DFT results

When delta′-dititanium nitride (biaxially strained by -2% in the (100) plane) is calculated with r2SCAN meta-GGA, the average volume per atom is 12.2 Å^3/atom. When unstrained Ti2N (I41/amd) is measured, the volume is 12.58 Å³/atom (diffraction).